Calculated properties

1. Bi2SbS3 [P-3m1], at 0.5 GPa: PET-OMat-S (machine-learned potential) atomic volume 24.4 Å³/atom
2. In4C2Sn [R3m, rhombohedral], +1.5% biaxial strain in the (0001) plane: rev-vdW-DF2 lattice parameter along the a axis 3.644 Å, c-axis length 40.52 Å, density 6.436 g/cm^3, average nearest-neighbor distance 2.517 Å, shortest bond length from Sn to its first coordination sphere 2.921 Å, distance from tin to the furthest atom in its first coordination sphere 2.921 Å
3. A15 Mo3Al [Pm-3n]: PET-OMAD-S (machine-learned potential) enthalpy of formation -0.24 eV atom⁻¹
4. LiNbP3O10H [C2], on the lattice of LiVP3O10H: revPBE (remark: doubtful) near-Fermi-level density of states (DOS, window half-width ≈ 0.4 eV) 0.439 states/eV per atom
5. B4AlNP4 [R3m, rhombohedral]: PET-OMat-S (machine-learned potential) G_VRH 135.5 GPa, E_Hill 314.5 GPa, C11 358.0 GPa, C12 57.70 GPa, C13 44.99 GPa, C33 379.7 GPa
6. TaZrCN [R3m, rhombohedral]: PBE atomic volume 11.8 Å³/atom
7. VPO5 (vanadyl phosphate) [C2/c, monoclinic]: PBEsol min. NN distance for V 1.796 Å
8. Ba3ZnTa2O9 (barium zinc tantalate) [P-3m1, trigonal]: r²SCAN effective mass of electrons 0.84 m₀
9. rock-salt InN [Fm-3m]: LDA atomic volume 12.4 Å³/atom; vs experimental value: InN (P63mc): volume = 15.39 Å³/atom (diffraction)
10. orthorhombic germanium monosulfide, -2% uniaxial strain along [001]: LDA (remark: doubtful: the k-points may have missed a band edge, or a crossing of bands) directional harmonic mean hole mass ⟨1/mh*⟩⁻¹ 0.336 m₀; vs experimental value: unstrained GeS (orthorhombic layered, Pnma): hole mass = 1.59 m_e (along b, 77 K, ARPES)
11. ZrN (zirconium nitride) [P63/mmc, hexagonal], -0.5% uniaxial strain along [0001]: SevenNet-l3i5 (machine-learned potential) (remark: without LO-TO splitting) highest-frequency Γ mode without LO–TO splitting 740 cm⁻¹
12. trigonal selenium, -0.8% uniaxial strain along [11-20]: PBE+D3(BJ) computed energy gap 0.38 eV; vs experimental value: unstrained Se (P3121): band gap = 1.8 eV (298 K)
13. LaFeO3 (lanthanum ferrite) [R-3c, rhombohedral], started as R3c: MACE-MPA-0 (machine-learned potential) energy difference ΔE with respect to the R-3c phase 0.00 meV atom⁻¹
14. CoPd2Ni [P4/mmm, tetragonal], +1.5% biaxial strain in the (110) plane: PBE atomic volume 13.5 Å³/atom
15. LaTaO4 (lanthanum tantalate) [C2/c, monoclinic], on the lattice of YTaO4: PBE ΘD (elastic) 415.0 K
16. CsCl-type PdLi [Pm-3m], +2% biaxial strain in the (001) plane: r²SCAN lowest optical-branch frequency at the BZ center (negative for an imaginary mode) 360.7 cm⁻¹